Calculated properties

1. Hf2N4NbZr (No. 123), neutral Nb_Hf, 32 atoms/cell: r²SCAN mean outward shift of the defect site's first shell of neighbours 0.045 Å, largest shift of a host atom 0.054 Å
2. Al5Ru6Ta (No. 12): r²SCAN lattice constant a 4.268 Å, lattice constant b 12.75 Å, lattice constant c 6.039 Å
3. Cd3PbSSeTe2 (Fmmm): PBEsol volume 25.6 Å³/atom
4. IrO4Ru (No. 65), (010) surface, 12.6 Å thick film: PBEsol work function 5.87 eV
5. La2ScY (No. 160), (11-20) surface, 5.3 Å thick film: r²SCAN surface energy 0.95 J/m2
6. Al2CaO4 (No. 11), C_O (site 3 of 4), doped with 12.5% carbon: HSE06 calculated widest gap near the Fermi level 1.779 eV, calculated gap between filled and empty levels 1.779 eV, net spin moment of the cell 2 μB
7. InN (No. 139), neutral v_In, 32-atom simulation cell, -2.4% equibiaxial strain parallel to (001): PBEsol mean outward shift of the defect site's first shell of neighbours 0.144 Å, largest shift of a host atom 0.185 Å
8. Cs3CdBr5 (I4/mcm), Zn substituting for Cd, 1 in 4: TM (remark: doubtful: it includes the strain energy of another functional's geometry) substitution energy -0.24 eV
9. NiO4W (No. 13): HISS (remark: not the ground state) calculated widest gap near the Fermi level 4.513 eV, calculated gap between filled and empty levels 4.513 eV, largest spin moment on one atom 1.782 μB [experiment: optical gap = 3.0 eV (from a Tauc plot that assumes an indirect gap, at room temperature, by optical absorption, on a platelet of compacted powder), ordered moment = 2.25 μB (single crystal, for Ni, single-crystal neutron diffraction)]
10. c-S2Ti: HISS calculated widest gap near the Fermi level 0.616 eV, calculated gap between filled and empty levels 0.616 eV [experiment: S2Ti (P-3m1): band gap = 0.2 eV (approximate, degenerate semiconductor)]
11. Zr2VMnGe2 (P-4m2), Cu substituting for Mn, 1 in 4: r²SCAN+rVV10 (remark: doubtful: it includes the strain energy of another functional's geometry) substitution energy 0.96 eV
12. Han purple (BaCuO6Si2) (No. 139), neutral Cu_Si, 40 atoms/cell: PBEsol net spin moment of the cell 1 μB, largest spin moment on one atom 0.439 μB
13. Al3As3In4P4 (No. 8), S_As (site 2 of 3), sublattice concentration 1/9: HSE06 (remark: doubtful: it includes the strain energy of another functional's geometry) substitution energy 0.41 eV
14. AsBiNa6 (No. 187): r²SCAN formation energy -0.51 eV/atom
15. Ag3Pt2Sc3 (No. 189), (10-10) surface, 6.3 Å thick film: rev-vdW-DF2 (remark: doubtful: it includes the strain energy of another functional's geometry) surface energy 1.90 J/m2
16. AgScTe2 (No. 10), neutral v_Te (site 2 of 2), supercell size: 32 atoms, reference: pure elements: HSE06 (remark: doubtful: it includes the strain energy of another functional's geometry) formation energy 2.02 eV
17. GeS3Si (No. 14): r²SCAN electron effective mass 0.59 m_e
18. In4Sb4SeZn (No. 8): PBEsol volume 32.5 Å³/atom
19. KCuTe (P63/mmc), Zn substituting for Cu, 1 in 8: HSE06 (remark: doubtful) net spin moment of the cell 0.500 μB, largest spin moment on one atom 0.043 μB
20. FePt3 (No. 123), W_Fe, sublattice concentration 1/8: OFR2 (remark: doubtful: it includes the strain energy of another functional's geometry) substitution energy -0.54 eV
21. AgPd2RhSc4 (No. 166), (10-10) surface, 5.3 Å thick film: r²SCAN work function 3.38 eV
22. LaPtAs (P-6m2), Ba substituting for La, 1 in 12: vdW-DF-C09 density of states within about 0.4 eV of the Fermi level 0.376 states/eV per atom
23. Ga2Al3BN6 (R3): MS2 calculated widest gap near the Fermi level 3.574 eV, calculated gap between filled and empty levels 3.574 eV
24. Li2O3Si (No. 36), neutral v_O (4-fold site), 36 atoms/cell: r²SCAN largest shift of a host atom 0.295 Å